crystal; symmetry; system; method; remark; result; lab value
α-MgSO4; -; -; r2SCAN; without LO-TO splitting; highest phonon wavenumber at q = 0 (without LO–TO splitting) 1229 cm-1; MgSO4 (Pnma): highest zone-centre phonon = 1256 cm⁻¹ (powder, Raman spectroscopy)
LuTi2Al3Ga; No. 42; -; PBEsol+DMFT; -; "largest lasting magnetic moment of any d shell in the paramagnetic regime 0.319 μB; highest instantaneous on-site magnetic moment of the d electrons 1.676 μB; mass enhancement m*/m 1.211"; -
BaSr2Mg; No. 99; -; r2SCAN; -; intrinsic resistivity at 300 K 46.9 micro-ohm cm; -
GdTaO4; No. 13; [010]–[100] shear strain: +4.5%; PBEsol+SOC; -; computed E_gap 3.29 eV; -
TiPt2Ga; No. 194; -; PBEsol; -; ΔH_f -0.83 eV per atom; -
Sr2AgAl; No. 123; -; MACE-MPA-0 (machine-learned potential); -; mean atomic volume 30.8 Å³ per atom; -
Cu2GeS3; No. 44; uniaxially strained by -1.5% along [010]; r2SCAN; without LO-TO splitting; highest phonon wavenumber at q = 0 (without LO–TO splitting) 404 cm-1; -
ZnAl2Se4; P-42m; +1.5% uniaxial strain along [110], other dimensions held; PBEsol+U; -; static dielectric constant 9.5; -
MgSnGe2O6; R3; -; rVV10; -; conduction-band effective mass 0.30 m_0; -
ordered AlP0.5As0.5; No. 115; P = 2 GPa; r2SCAN; -; relative volume change -2.257 %; -
Ga6ScAlO12; No. 148; -; MACE-MPA-0 (machine-learned potential); -; mean atomic volume 10.4 Å³ per atom; -
HfRuTe; No. 216; -; PET-MAD-S 1.6 (machine-learned potential); without LO-TO splitting; highest phonon wavenumber at q = 0 (without LO–TO splitting) 199 cm-1; -